Calculated properties

LaMnAs (No. 129) was studied in DFT-PBEsol, where its volume equals 19.9 Å³ per atom.
Experimentally, WS2 (R3m) has an ionisation energy of 5.74 eV (film, 1 layer). A 2D sheet of 3R-tungsten disulphide (4 monolayers) was studied in rev-vdW-DF2 (remark: doubtful), where its ionization potential equals 5.21 eV.
A neutral Si interstitial in Sc2Pt3Si2 (Pbam) (28-atom cell) was studied in DFT-PBE, where its density of states within about 0.4 eV of the Fermi level equals 0.317 states/eV per atom.
Within PET-MAD-S 1.6 (machine-learned potential), the (001) face of tetragonal calcium tungsten oxide (film 8.6 angstroms in thickness) is found to have a surface energy of 0.57 J/m².
Within revPBE, Cd3Zn3Se3Te2S (No. 8) is found to have a hole mass (harmonic mean over directions) of 0.249 m_e and an energy of mixing from CdZnSeTe and CdZnSeS in the R3m structure of -3.305 meV/atom.
As measured, BN (cubic, F-43m) has an electron affinity of -0.3 eV. Within DFT-HSE06, a sheet of r-BN (R3m) (4 layers) (remark: doubtful) is found to have an electron affinity of 0.91 eV.
Within SevenNet-l3i5 (machine-learned potential), the (100) face of La2Cu2Cd (No. 65) (film 6.5 angstroms in thickness) is found to have a surface energy of 0.63 J/m².
Within PBE+D3(BJ), MoSeTe (P-3m1) is found to have a mean electron effective mass of 0.55 electron masses.
Sn2GeSeTe2 (P3m1) was studied in HSEsol, where its calculated smallest direct gap equals 0.583 eV.
The (0001) face of 4H-germanium (No. 194) (6.7 Å thick hydrogen-passivated film) was studied in HSEsol, where its ionization potential equals 4.98 eV.
IrSbS (No. 31) was studied in DFT (LDA), where its mean electron effective mass equals 0.49 electron masses.
VOBr (Pmmn) was studied in DFT (LDA), where its net magnetic moment equals 0.67 μB per atom.
ordered Bi2Te0.5S1.5Se (No. 10) was studied in optB88-vdW, where its formation energy equals -0.45 eV per atom.
Within HSE06@PBE, the (100) face of ordered Cs0.5K0.5HF2 (No. 97) (film 14.8 angstroms in thickness) (remark: doubtful: the cells may differ in a second way, such as a distortion that only some of them made, so their differences needn't come from the stated change) is found to have a calculated smallest direct gap of 8.546 eV.
The (10-10) face of TaMoN2 (No. 164) (film 7.5 angstroms in thickness) was studied in DFT-PBEsol, where its surface energy equals 2.37 J/m².
The (010) face of ordered Sb2Te2.5Se0.5 (No. 8) (film 8.5 angstroms in thickness) was studied in DFT (LDA) (remark: doubtful: it includes the strain energy of another functional's geometry), where its surface energy equals 0.55 J/m².